At the r2SCAN+rVV10 level, a neutral S-on-Mo antisite defect (site 1 of 2) in Mo$_{2}$S$_{8}$SnW (P3m1, No. 156) (36-atom host supercell) shows a DOS within ~0.4 eV of E$_{F}$ of 0.110 states/eV per atom. At the r2SCAN level, In$_{4}$PtSr (P2$_{1}$/m, No. 11) shows a DOS within ~0.4 eV of E$_{F}$ of 0.342 states/eV per atom. At the HSE06 level, an O dopant on a F site in AgCrF$_{2}$Te (P2/m, No. 10) (sublattice concentration 1/12) shows a DOS within ~0.4 eV of E$_{F}$ of 0.145 states/eV per atom, an electron spin polarization in an energy window around E$_{F}$ of 45.32 %, a total spin moment per cell of 19.55 μB and a maximum local spin moment of 2.983 μB. According to r2SCAN-L, a Pt dopant on a Si site in Cr3Si-type Nb$_{3}$Si (sublattice concentration 1/8) has a DOS within ~0.4 eV of E$_{F}$ of 0.992 states/eV per atom. According to HISS, a Ta dopant on a Mo site in MoNbTi (P3m1, No. 156) (sublattice concentration 1/9) has a DOS within ~0.4 eV of E$_{F}$ of 0.777 states/eV per atom. At the vdW-DF3-opt2 level, IrO$_{4}$Ru (I4$_{1}$md, No. 109) shows a DOS within ~0.4 eV of E$_{F}$ of 0.499 states/eV per atom and a ΔE$_{mix}$ vs. P42/mnm RuO$_{2}$ and P42/mnm IrO$_{2}$ of -12.28 meV/atom. According to HSE12s+SOC, a Pb dopant on a Nb site in HfMo$_{8}$Nb$_{2}$ (C2/m, No. 12) (Pb doping level: 25%) has a DOS within ~0.4 eV of E$_{F}$ of 0.521 states/eV per atom. According to LDA, Zn substituting for Ga in PuGa3 (P63/mmc) (1 in 18) (remark: not the ground state) has a DOS within ~0.4 eV of E$_{F}$ of 1.851 states/eV per atom, an electron spin polarization in an energy window around E$_{F}$ of 74.98 %, a total spin moment per cell of 31.71 μB and a maximum local spin moment of 4.776 μB. At the PBEsol level, a neutral Ti vacancy (site 1 of 2) in IrTi$_{3}$ (Immm, No. 71) (36-atom host supercell) shows a DOS within ~0.4 eV of E$_{F}$ of 1.079 states/eV per atom. At the PBEsol level, a Ti dopant on a vanadium site in GeTaV (P$\bar{6}$2m, No. 189) (sublattice concentration 1/9) shows a DOS within ~0.4 eV of E$_{F}$ of 0.776 states/eV per atom, an electron spin polarization in an energy window around E$_{F}$ of -6.09 %, a total spin moment per cell of 8.373 μB and a maximum local spin moment of 0.910 μB. According to mBEEF, a neutral Ni vacancy (13-fold site) in As$_{2}$Ni$_{5}$ (C2/c, No. 15) (28-atom host supercell) has a DOS within ~0.4 eV of E$_{F}$ of 0.634 states/eV per atom. According to GAM, a Pt dopant on a Cu site in Cu$_{4}$In$_{2}$MgTi (P4/mmm, No. 123) (sublattice concentration 1/16) has a DOS within ~0.4 eV of E$_{F}$ of 0.371 states/eV per atom. At the LAK level, a Lu dopant on a Mo site (site 1 of 2) in MoN (molybdenum mononitride) (P6$_{3}$/mmc, No. 194) (Lu doping level: 25%) (remark: doubtful: the average over energy may be far from the value at the Fermi level itself, and can even change the other way) shows a DOS within ~0.4 eV of E$_{F}$ of 0.347 states/eV per atom. At the LDA level, Co$_{4}$Hf$_{3}$In$_{4}$Ni$_{4}$Zr (P$\bar{4}$3m, No. 215) shows a DOS within ~0.4 eV of E$_{F}$ of 0.795 states/eV per atom, an electron spin polarization in an energy window around E$_{F}$ of -5.82 % and a maximum local spin moment of 0.361 μB. Measurements on CoPt (P4/mmm) find an ordered moment of 1.7 μB (for Co, on a powder). According to r2SCAN+rVV10, L10 CoPt (P4/mmm) has a DOS within ~0.4 eV of E$_{F}$ of 0.845 states/eV per atom, an electron spin polarization in an energy window around E$_{F}$ of -63.58 % and a maximum local spin moment of 2.149 μB. According to HSE06, a neutral S-on-Ag antisite defect in AgCuPS$_{4}$ (I$\bar{4}$, No. 82) (35-atom host supercell) has a DOS within ~0.4 eV of E$_{F}$ of 0.419 states/eV per atom.